Simulation summary

We ran DFT-PBE on trigonal platinum dibismuthide [P31m] (-1.2% (0001) biaxial strain) and found that its density of states within about 0.2 eV of the Fermi level is 0.415 states/eV per atom and its mean in-plane stress, positive in tension is -1.223 GPa.
We ran DFT-PBE on a 2D sheet of vanadium diselenide (VSe$_{2}$) (with the lattice vectors of VS$_{2}$) (remark: doubtful) and found that its density of states within about 0.2 eV of the Fermi level is 0.331 states/eV per atom and its spin polarisation near the Fermi level is -2.15 %.
When orthorhombic Ba$_{2}$SnTiSe$_{6}$ [Pmm2] is calculated with DFT-PBE, the density of states within about 0.2 eV of the Fermi level is 0.299 states/eV per atom.
When tetragonal RuMg [P4/mmm] is calculated with DFT-PBEsol, the density of states within about 0.2 eV of the Fermi level is 1.399 states/eV per atom and the mean Fermi velocity is 3.659 10⁵ m/s.
We ran WC on cubic VZn$_{3}$ [Pm-3m] (-4.5% (001) biaxial strain, out-of-plane dimension fixed) and found that its density of states within about 0.2 eV of the Fermi level is 0.410 states/eV per atom, its mean Fermi velocity is 4.036 10⁵ m/s, its energy relative to the unstrained cell is 61.95 meV/atom and its mean in-plane stress, positive in tension is -18.33 GPa.
We ran revPBE on tetragonal MoVN$_{2}$ [P4/mmm] (at 2.5 GPa) and found that its density of states within about 0.2 eV of the Fermi level is 0.756 states/eV per atom.
When rhombohedral Ag$_{2}$Bi [R-3m] (with the lattice vectors of Ag$_{2}$In) is calculated with DFT-PBE, the density of states within about 0.2 eV of the Fermi level is 0.306 states/eV per atom and the mean Fermi velocity is 11.71 10⁵ m/s.
We ran PW91 on trigonal Pt$_{2}$Al$_{3}$ [P-3m1] and found that its density of states within about 0.2 eV of the Fermi level is 0.176 states/eV per atom.
We ran DFT (LDA) on tetragonal CoNiAl$_{2}$ [P4/mmm] and found that its density of states within about 0.2 eV of the Fermi level is 0.649 states/eV per atom, its mean Fermi velocity is 3.557 10⁵ m/s, its spin polarisation near the Fermi level is 5.43 % and its largest spin moment on one atom is 0.219 μB.
When wüstite (iron(II) oxide) (+4.5% [111] uniaxial strain) is calculated with DFT-PBEsol, the density of states within about 0.2 eV of the Fermi level is 0.683 states/eV per atom, the mean Fermi velocity is 2.831 10⁵ m/s, the spin polarisation near the Fermi level is -91.24 %, the largest spin moment on one atom is 3.603 μB, the energy relative to the unstrained cell is 5.889 meV/atom and the uniaxial stress, positive in tension is 4.277 GPa. In the lab, FeO (Fm-3m) shows an ordered moment of 4.03 μB (for Fe, for the composition Fe₀.₉₉O, at 8 K, by neutron diffraction, on a powder).
When orthorhombic AuCuSn$_{2}$ [Pmma] (shear strain of +4.5% between the [100] and [001] directions) is calculated with DFT-PBEsol, the density of states within about 0.2 eV of the Fermi level is 0.355 states/eV per atom, the energy relative to the unstrained cell is 4.840 meV/atom and the shear stress is 1.659 GPa.
When CuAuTe [Cmcm] is calculated with PBEsol+D3(BJ), the density of states within about 0.2 eV of the Fermi level is 0.223 states/eV per atom.
We ran WC on cubic AsTe [Fm-3m] (+2.4% [111] uniaxial strain) (remark: doubtful) and found that its density of states within about 0.2 eV of the Fermi level is 0.583 states/eV per atom and its mean Fermi velocity is 14.18 10⁵ m/s.
When cubic Cu$_{3}$HgC [Pm-3m] (+1.2% (001) biaxial strain) is calculated with DFT-PBE (remark: doubtful), the density of states within about 0.2 eV of the Fermi level is 0.318 states/eV per atom.
When β-iron(II) selenide [P4/nmm] (with the lattice vectors of FeTe) is calculated with DFT (LDA), the density of states within about 0.2 eV of the Fermi level is 0.755 states/eV per atom and the mean Fermi velocity is 2.455 10⁵ m/s.
When orthorhombic Sb$_{2}$V$_{2}$P$_{3}$Cl$_{3}$ [Pmm2] (at 1.5 GPa) is calculated with AM05, the density of states within about 0.2 eV of the Fermi level is 0.741 states/eV per atom, the spin polarisation near the Fermi level is 31.21 % and the largest spin moment on one atom is 1.692 μB.
When a 2D sheet of Zr$_{2}$SSe$_{2}$Te (both in-plane lattice constants changed by -1%) is calculated with WC (remark: doubtful), the density of states within about 0.2 eV of the Fermi level is 0.148 states/eV per atom.
When orthorhombic Mn$_{2}$ZnS$_{3}$ [Immm] (+1.5% [001] uniaxial strain) is calculated with DFT (LDA) (remark: not the ground state), the density of states within about 0.2 eV of the Fermi level is 0.563 states/eV per atom, the spin polarisation near the Fermi level is -22.42 % and the largest spin moment on one atom is 3.817 μB.
When rhombohedral Y$_{2}$CN [R-3m] is calculated with DFT-r2SCAN, the density of states within about 0.2 eV of the Fermi level is 0.652 states/eV per atom and the mean Fermi velocity is 3.680 10⁵ m/s.
We ran rev-vdW-DF2 on orthorhombic Au$_{6}$SnSb [Pmm2] and found that its density of states within about 0.2 eV of the Fermi level is 0.326 states/eV per atom.
When MgIr2Al [Fm-3m] is calculated with WC, the density of states within about 0.2 eV of the Fermi level is 0.310 states/eV per atom and the mean Fermi velocity is 8.776 10⁵ m/s.
When TiAl [R-3m] is calculated with WC, the density of states within about 0.2 eV of the Fermi level is 1.127 states/eV per atom and the mean Fermi velocity is 2.855 10⁵ m/s.
When NiAs-type TiTe [P63/mmc] is calculated with DFT (LDA), the density of states within about 0.2 eV of the Fermi level is 0.677 states/eV per atom and the mean Fermi velocity is 2.450 10⁵ m/s.
When Ni2PdIrSi2Ge2 [Pm, monoclinic] (biaxially strained by +1.5% in the (001) plane, cell otherwise fixed) is calculated with DFT (LDA), the density of states within about 0.2 eV of the Fermi level is 0.315 states/eV per atom.
We ran DFT-PBEsol on trigonal TiWTaC$_{3}$ [P3m1] and found that its density of states within about 0.2 eV of the Fermi level is 0.343 states/eV per atom.
We ran DFT-PBEsol on orthorhombic RuCoNiGe$_{6}$ [Imm2] (with the lattice vectors of RuCoNiSi$_{6}$) and found that its density of states within about 0.2 eV of the Fermi level is 0.353 states/eV per atom.
When Ni3Ag2CuSn2 [Pmm2] (+3% biaxial strain in the (001) plane) is calculated with DFT-r2SCAN, the density of states within about 0.2 eV of the Fermi level is 0.459 states/eV per atom, the energy relative to the unstrained cell is 2.953 meV/atom and the mean in-plane stress, positive in tension is 1.032 GPa.
We ran DFT-PBEsol on Sr2ScReO6 [Fm-3m] (+2.25% biaxial strain in the (001) plane) and found that its density of states within about 0.2 eV of the Fermi level is 0.433 states/eV per atom, its energy relative to the unstrained cell is 13.71 meV/atom and its mean in-plane stress, positive in tension is 7.500 GPa.
We ran WC on monoclinic Ti$_{2}$WMoSi$_{4}$ [Pm] and found that its density of states within about 0.2 eV of the Fermi level is 0.548 states/eV per atom.
When D019 V$_{3}$Sn [P6$_{3}$/mmc] is calculated with DFT (LDA), the density of states within about 0.2 eV of the Fermi level is 1.411 states/eV per atom.
When rhombohedral RuNiSi$_{4}$ [R-3m] (at 10 GPa) is calculated with DFT-r2SCAN, the density of states within about 0.2 eV of the Fermi level is 0.279 states/eV per atom.
When orthorhombic CoFe [Cmmm] (+0.5% [001] uniaxial strain) is calculated with DFT-PBEsol (remark: doubtful), the density of states within about 0.2 eV of the Fermi level is 0.908 states/eV per atom, the mean Fermi velocity is 3.452 10⁵ m/s, the largest spin moment on one atom is 2.519 μB and the energy relative to the unstrained cell is 0.148 meV/atom. In the lab, unstrained CoFe (CuZn type, Pm-3m) shows an ordered moment of 3 μB (for Fe, ordered state).